We ran PBEsol+D3 on ordered Mg0.2Zn0.8Se0.6Te0.4 (space group Cm, monoclinic) (under biaxial strain of -2% in the (001) plane) and found that its calculated band gap E_g is 1.28 eV.

When ZnGaInO4 (space group R3m, rhombohedral) is calculated with PBEsol+U, the calculated band gap E_g is 1.59 eV. Experimentally, ZnGaInO4 (R-3m) has a band gap of 3.27 eV (powder, optical gap).

We ran DFT-LDA on HgSiPH (space group P3m1) and found that its calculated band gap E_g is 0.75 eV.

When TiSn3S2Se3 (space group P3m1, trigonal) is calculated with HSE06 hybrid DFT, the calculated band gap E_g is 0.00 eV.

When Ag2TiSb (space group P4/mmm, tetragonal) is calculated with HISS, the calculated band gap E_g is 0.00 eV.

When Co2CaSiP (space group I4mm, tetragonal) is calculated with rSCAN, the calculated band gap E_g is 0.00 eV.

We ran HSE06 hybrid DFT on YKS2 (space group P-3m1, trigonal) and found that its calculated band gap E_g is 3.41 eV. When YKS2 (R-3m) is measured, the band gap is 4.01 eV (doped, band edge in photoluminescence excitation).

We ran HSE06 hybrid DFT on wurtzite BeO (space group P63mc) (+1% biaxial strain in the (10-10) plane) and found that its calculated band gap E_g is 9.39 eV. When unstrained BeO (P63mc) is measured, the band gap is 10.6 eV.

When Ni3Ti2ZrSi3 (space group P3m1, trigonal) (under biaxial strain of +1.5% in the (0001) plane) is calculated with QSGW, the calculated band gap E_g is 0.86 eV.

When Mn2PtFe3 (space group Cmmm, orthorhombic) (fixed Fe3PtPd2 cell) is calculated with PBEsol+DMFT, the calculated band gap E_g is 0.00 eV.

We ran r2SCAN meta-GGA on HgMg4STe4 (space group R3m) and found that its calculated band gap E_g is 1.06 eV.

We ran HSEsol+SOC on AgSn (space group Pmma) and found that its calculated band gap E_g is 0.00 eV.